Computed values

We ran DFT (PBE) on Si2TeO3 (C2) and found that its V/N is 20.0 Å³/atom.
When Cu3Se2 (P4mm) is calculated with PET-OMat-S (machine-learned potential), the enthalpy of formation is -0.09 eV per atom. Measurements on Cu3Se2 (P-421m) find a formation enthalpy of -94.6 kJ/mol (powder, 298.15 K, EMF).
When HfZr3O8 (Pmmm) is calculated with DFT (PBEsol), the V/N is 12.6 Å³/atom.
We ran SCAN on SrInP (P-6m2) and found that its electronic DOS in a window of about ±0.2 eV centered on the Fermi energy is 0.392 states/eV per atom and its Fermi velocity averaged over the Fermi surface is 5.609 10⁵ m/s.
When titania (TiO2) (P3121) is calculated with r2SCANh, the calculated minimum direct band gap is 4.824 eV. Experimentally, TiO2 (anatase, I41/amd) has a smallest direct gap of 3.5 eV.
We ran PBE+U on K2NiSe2O6 (R-3m) and found that its maximum local spin moment is 1.800 μ_B.
We ran DFT (PBE) on Ga3Ge (P63/mmc) and found that its V/N is 19.1 Å³/atom.
We ran DFT (PBEsol) on TiSiN2O (Cc) and found that its V/N is 14.1 Å³/atom.
When Sr2ZrTiO6 (Fm-3m) is calculated with DFT (r2SCAN), the enthalpy of formation is -3.55 eV per atom.
When CuZrWO6 (P42nm) (+1% biaxial strain in the (110) plane) is calculated with DFT (PBEsol) (remark: doubtful), the magnetization M is 0.11 μB per atom.
When AgNiSn2 (P-3m1) is calculated with vdW-DF, the electronic DOS in a window of about ±0.2 eV centered on the Fermi energy is 0.514 states/eV per atom and the Fermi velocity averaged over the Fermi surface is 6.771 10⁵ m/s.
We ran DFT (r2SCAN) on Y2HfGeO7 (Cm) (at 10 GPa) and found that its lattice parameter a is 25.35 Å, its cell length b is 3.530 Å, its unit-cell parameter c is 5.701 Å, its calculated density is 7.062 g/cm3, its average distance from each atom to its closest neighbor is 1.952 Å and its shortest Ge nearest-neighbour distance is 1.711 Å.